According to BLYP, LiAgB2S4 (I-4) (+1.12% shear strain between [110] and [001]) has a computed min. direct gap of 2.704 eV. At the HSE06 hybrid DFT level, NiPd2Co (I4/mmm) shows a computed band gap Eg of 0.00 eV. At the OFR2 level, Pt2Ni3B2 (C2/m) shows an atomic volume of 10.4 Å³/atom. At the rev-vdW-DF2 level, TlSeS (P21/c) (at 1.5 GPa) shows an atomic volume of 26.2 Å³/atom. At the HSE06+BSE level, Tl2MgCl2I2 (I4/mmm) (at 1.5 GPa) shows a lowest direct exciton binding energy of 0.378 eV, a lowest optically allowed excitonic transition energy of 3.450 eV and a refractive index at 589 nm including excitonic effects of 2.555. At the SCAN+rVV10 level, CaHfCl6 (R-3) shows a heat of formation of -2.38 eV per atom. According to DFT (PBEsol), ZnSnS (P21/m) has an elastic Debye temperature θD of 212.9 K. Experiment gives unstrained Cu2HgGeS4 (I-42m) a volume of 19.84 Å³/atom (diffraction). According to HSE06 hybrid DFT, wurtzite-stannite Cu2HgGeS4 (Pmn21) (+0.75% (010) biaxial strain) has an atomic volume of 20.4 Å³/atom. According to PET-OMAD-S (machine-learned potential), Zn6S5Se (R3m) has an atomic volume of 19.7 Å³/atom. According to r2SCAN meta-GGA, PrFeSi (P4/nmm) has a D(E) averaged from about 0.2 eV below to about 0.2 eV above EF of 0.905 states/eV per atom. At the r2SCAN meta-GGA level, TaCo3Al2 (P4/mmm) shows an elastic constant C33 of 363.6 GPa, an elastic constant C44 of 141.1 GPa, a Hill-averaged Poisson ratio of 0.260, an aggregate compressional wave velocity VP of 6.324 km/s, a polycrystalline shear wave velocity of 3.600 km/s and an elastic Debye temperature θD of 518.8 K. According to HSE06 hybrid DFT, Hf8Ru3Au (P4/mmm) has a heat of formation of -0.54 eV per atom. According to WC, TaNi7 (Fm-3m) (remark: doubtful) has a near-EF spin polarization of -20.95 % and a maximum site-projected spin moment of 0.293 Bohr magnetons. At the mBEEF level, Pd9Pb2Ge (P-3m1) (in the unit cell of Pd9SnPb2) shows a computed band gap Eg of 0.00 eV. At the PBEsol+DMFT level, W2MoSe6 (P-6m2) shows a maximum long-time d-shell magnetic moment in the paramagnetic phase of 0.064 Bohr magnetons and a maximum instantaneous local moment of a d shell of 1.748 Bohr magnetons. According to SOGGA, SrTl2Se2O8 (R-3m) has an atomic volume of 16.0 Å³/atom. According to rMS-RPBEl, SmTlTe2 (R-3m) has a computed band gap Eg of 0.00 eV. At the HSE06 hybrid DFT level, SnNS3 (R-3) (uniaxially strained by -3.6% along [11-20]) shows a D(E) averaged from about 0.2 eV below to about 0.2 eV above EF of 0.148 states/eV per atom. At the HSE06 hybrid DFT level, H4MnAs3NS6 (R3) shows an effective mass of electrons of 0.88 m_0. According to MACE-MPA-0 (machine-learned potential), SnGaSiN3 (Cc) (remark: without LO-TO splitting) has a highest phonon wavenumber at q = 0 (without LO–TO splitting) of 773 cm-1. At the HSE06 hybrid DFT level, AgMn2GaSe4 (I-42m) (in the unit cell of AgZn2GaSe4) shows a magnetic moment per atom of 1.25 μB/atom. At the MS2 level, Co2Ga3 (P-3m1) (uniaxially strained by +2% along [0001]) shows a D(E) averaged from about 0.2 eV below to about 0.2 eV above EF of 0.830 states/eV per atom. According to TPSS, Mg2SnSiN4 (I-42m) (at 1.5 GPa) has an atomic volume of 12.1 Å³/atom. According to HSE06 hybrid DFT, InGa4P3Sb2 (Imm2) has a computed min. direct gap of 0.773 eV.